DFT results

Task: estimate the r2SCAN+rVV10 result for monoclinic HSb2Zr2 in C2/m, no. 12.
Answer: density ρ 7.40 g/cm3, E_compound − E_competing phases 3 meV/atom, cohesive energy (E_coh) 4.77 eV/atom and DOS at the Fermi level 0.45 per eV per atom

Task: estimate the hybrid DFT (HSE06) result for triclinic BrO4TbW in P-1, no. 2 (remark: 4f levels left out).
Answer: theoretical Eg^dir 3.96 eV and theoretical band gap with SOC 3.61 eV

Task: estimate the DFT (r2SCAN) result for the monoclinic AsGeMo (001) surface in C2/m, no. 12 (remark: on (001), nearest to As and Mo).
Answer: ΔE‡_diss from H2(g) (r²SCAN) 0.144 eV

Task: estimate the DFT (r2SCAN) result for the (101) surface of KCu4S3 in P4/mmm.
Answer: surface energy γ 0.36 J/m²

Task: estimate the r2SCAN+rVV10 result for the rhombohedral As2CdSn2 (01-12) surface in R-3m, no. 166.
Answer: surface energy γ 0.62 J/m²

Q: What does r2SCAN+U, scaled to measurement give for orthorhombic AgGaMg2S4 in Pmn2_1, no. 31?
A: The Eem(Mn²⁺) from r²SCAN+U is 2.14 eV.

Task: estimate the the study of adsorption in HSE06+D4 (starting from r2SCAN's structures) result for a (001) slab of orthorhombic SrIn2O4 (strontium indate) in Pnma, no. 62.
Answer: CO adsorption energy (HSE06+D4) -0.59 eV

Task: estimate the DFT (r2SCAN) result for monoclinic Ag6Mg3Zn in P2_1/m, no. 11.
Answer: density ρ 7.53 g/cm3, E_compound − E_competing phases 15 meV/atom, cohesive energy (E_coh) 2.52 eV/atom and DOS at the Fermi level 0.27 per eV per atom

Task: estimate the HSE06 with spin-orbit coupling result for trigonal As2Ge2Te5 in P-3m1, no. 164.
Answer: energy gap Eg from HSE06 with spin-orbit interaction 0.22 eV and E_inv (HSE06, negative for inverted bands) 0.25 eV

Q: What does HSE06+D3 give for trigonal F6Hg3O2Si in P-3m1, no. 164?
A: The theoretical energy band gap is 3.72 eV.

Q: What does DFT (r2SCAN) give for HoCuIn in P-62m?
A: The mean atomic volume is 20.5 Å^3/atom.

Q: What does HSE06, as a correction to r2SCAN+rVV10 give for the zircon-type scandium vanadate (110) surface in I4_1/amd, no. 141 (against: InP)?
A: The ionization energy I from DFT-HSE06 is 8.95 eV and the electron affinity χ calculated with HSE06 is 4.78 eV.

Q: What does r2SCAN+U give for RaNiO3 in P63/mmc?
A: The mean atomic volume is 14.0 Å^3/atom.

Q: What does r2SCAN, harmonic give for monoclinic Ba2S4Sn in P2_1/c, no. 14?
A: The minimum optical phonon frequency at q = 0 (r2SCAN, imaginary given as negative) is 29 cm-1, the largest vibrational wavenumber at the Brillouin-zone centre (r2SCAN, LO shift omitted) is 379 cm-1, the ω_min at cell-doubling q-points (r2SCAN, negative if imaginary) is 16 cm-1, the largest-magnitude imaginary frequency in the r2SCAN phonon spectrum (shown as negative, 0 if none) is 0 cm-1, the highest r2SCAN phonon frequency is 383 cm-1 and the mean phonon wavenumber at the r²SCAN level is 160 cm-1.

Task: estimate the r2SCAN+rVV10 result for the hexagonal Os3W (0001) surface in P6_3/mmc, no. 194.
Answer: workfunction 5.10 eV

Q: What does r2SCAN+U give for mullite-type Mn2O5Y?
A: The highest magnetic moment on any atom is 3.27 μ_B, the volume magnetization μ0M is 0.00 T and the energy gain of the FM state over the most stable alternative spin configuration is -7 meV per magnetic atom.
As measured, Mn2O5Y (phase not stated) has an ordered moment of 2.78 μB (for Mn, 4.2 K, Mn4+ site, helical order, neutron diffraction).

Task: estimate the hybrid DFT (HSE06) result for triclinic CuO8TbW2 in P-1, no. 2 (remark: 4f levels left out).
Answer: theoretical energy band gap 2.76 eV

Q: What does r2SCAN+rVV10 give for trigonal Cl2NNd2 in P-3m1, no. 164 (remark: 4f moments left out)?
A: The total magnetic moment per atom is 0.00 Bohr magnetons per atom.

Q: What does r2SCAN+rVV10 give for rhombohedral Sr3Al2O6 (tristrontium aluminate) in R-3c, no. 167?
A: The total magnetic moment per atom is 0.00 Bohr magnetons per atom.

Task: estimate the DFT (r2SCAN) result for the cubic HfZn2Zr (110) surface in Fm-3m, no. 225 (remark: on (110), with the saddle 0.75 eV below the gas).
Answer: ΔE‡_diss from H2O(g) (r²SCAN) 0.00 eV

Task: estimate the DFT (r2SCAN) result for orthorhombic Ca6Li2Tl in Fmmm, no. 69.
Answer: formation energy -0.14 eV/atom

Task: estimate the a hydrogen-like model (on r2SCAN's band mass) result for the point defect Mg_i in cubic Cu3Sb4Sm3 in I-43d, no. 220 (remark: a hydrogen-like estimate; 4f levels left out).
Answer: position of the defect's donor level below E_CBM 0.00 eV and trap depth of the deepest defect level, relative to the nearest band edge 0.02 eV

Q: What does DFT (r2SCAN) give for rhombohedral Pt3Sc4Zn in R-3m, no. 166?
A: The elongation of the equilibrium crystal habit is 1.01, the equilibrium morphology flatness is 1, the surface energy weighted by Wulff facet area fractions is 1.325 J/m², the formation energy at a particle size of 5 nm is -0.916 eV/atom and the particle sphericity from the Wulff construction is 0.95.

Task: estimate the r2SCAN, for its lowest face result for Ho3HfRh4 in P4/mmm.
Answer: γs 1.44 J/m² and work function 3.73 eV

Q: What does DFT (r2SCAN) give for hcp Mn in P63/mmc (no spin)?
A: The mean atomic volume is 10.4 Å^3/atom.
Experiment gives Mn (I-43m) a volume of 12.20 Å³/atom (diffraction).

Q: What does DFT-PBEsol give for triclinic Nb4O32P8PdRb3 in P1, no. 1 (remark: the magnetic order is undecided)?
A: The total magnetic moment per atom is 0.02 Bohr magnetons per atom.

Q: What does DFT (r2SCAN) give for tetragonal NbO4Si in I4_1/a, no. 88?
A: The mean atomic volume is 9.4 Å^3/atom.

Q: What does r2SCAN+rVV10 give for the tetragonal AsZr3 (231) surface in P4_2/n, no. 86?
A: The workfunction is 3.74 eV.

Q: What does DFT (r2SCAN) give for the hexagonal CuDySn (20-23) surface in P6_3mc, no. 186?
A: The surface energy γ is 1.40 J/m².

Task: estimate the DFT (r2SCAN) result for orthorhombic O5SrV2 in Pmmn, no. 59 (start: r²SCAN).
Answer: starting DFT (r2SCAN) gap for G0W0 1.18 eV

Task: estimate the DFT (r2SCAN) result for orthorhombic N6ScTi4 in Cmcm, no. 63.
Answer: G-modulus 158 GPa and Young's modulus 389 GPa

Q: What does r2SCAN, against HSE06's band edges give for interstitial H in Ag3Ge5P6 in I-43m?
A: The position of the defect's donor level below E_CBM is 0.05 eV, the trap depth of the deepest defect level, relative to the nearest band edge is 0.05 eV, the acceptor ionization energy ΔEA from the valence band edge is 0.88 eV and the ΔE_form(H_i, q = +1) at the VBM is 0.90 eV.